Compound & Symmetry & Case & Functional & Result & observed \\
\hline
MgP₄O₈ & P1̄, No. 2 & - & GGA-PBEsol & median energy of optical excitations 6.452 eV & - \\
ordered K₀.₆Na₀.₄Br & I4/mmm, No. 139 & in the K₃In₂Br₅ lattice & GW (G₀W₀@r2SCAN) & calculated energy gap 6.4 eV & - \\
Cu2Tl2SiGeSe8 & C2 & - & vdW-DF2 & calculated smallest valence-to-conduction band gap at the same k-point 0.359 eV & - \\
NiFe & R3̄m, No. 166 & - & MS-B86bl & magnetic moment 1.7 μ_B/atom & NiFe (alloy, Fm-3m): saturation moment per atom = 1.64 μB (magnetic induction) \\
IrNi₇ & Fm3̄m, No. 225 & - & OFR2 & D(E) averaged from about 0.2 eV below to about 0.2 eV above EF 1.580 states/eV per atom; spin polarization around the Fermi energy -50.71 %; maximum spin magnetic moment on a single atom 0.828 μB & - \\
ScMoN2 & Pmm2 & - & PET-MAD-S 1.6 (machine-learned potential) & Voigt–Reuss–Hill shear modulus 166.0 GPa; E_VRH 404.4 GPa; polycrystalline Poisson's ratio ν (Hill average) 0.218; polycrystalline P-wave velocity 8.348 km s⁻¹; transverse acoustic velocity vT in polycrystalline form 5.011 km s⁻¹; θD^el 751.0 K & - \\
rock-salt RbF & - & uniaxially strained by -2% along [110] & PET-OMat-S+D3(BJ) (machine-learned potential) & mean atomic volume 23 Å^3/atom & unstrained RbF (Fm-3m): volume = 22.43 Å³/atom (diffraction) \\
SrAg2SnS3Se & P1 & +1.5% uniaxial strain along [010] & GGA-PBEsol & E_strained − E_unstrained 0.506 meV per atom; uniaxial normal stress (compression negative) 0.478 GPa & - \\
Mn₄ZnGaC₂ & P6̄m2, No. 187 & - & PBEsol+DMFT & largest screened d-shell local moment in the paramagnetic phase 1.776 μB; max. instantaneous d moment 2.525 μB; ratio of the quasiparticle effective mass to the band mass 4.193 & - \\
face-centered cubic Pt & - & - & PET-OMat-S (machine-learned potential) & Voigt–Reuss–Hill shear modulus 46.08 GPa; E_VRH 130.2 GPa; stiffness matrix element C11 277.2 GPa; stiffness matrix element C12 237.2 GPa; stiffness matrix element C44 79.71 GPa; polycrystalline Poisson's ratio ν (Hill average) 0.413 & shear modulus = 64 GPa (fcc), Young's modulus = 168 GPa (isotropic), C11 = 358 GPa (extrapolated to 0 K), C12 = 251 GPa (fcc), C44 = 76.5 GPa (fcc), Poisson's ratio = 0.38 (fcc) \\
Rb2LaBiS4 & P2/m & - & SevenNet-l3i5 (machine-learned potential) & lowest optical phonon frequency at Γ (imaginary shown as negative) 18.75 cm-1 & - \\
Ti₃Ni₄Ge₄ & Immm, No. 71 & -1% equibiaxial strain in (001) & r²SCAN & cell length a 3.740 Å; b 6.370 Å; c-axis lattice parameter 12.49 Å; theoretical density 7.469 g/cm3; average nearest-neighbor distance 2.417 Å; smallest first-neighbour distance of titanium 2.659 Å & - \\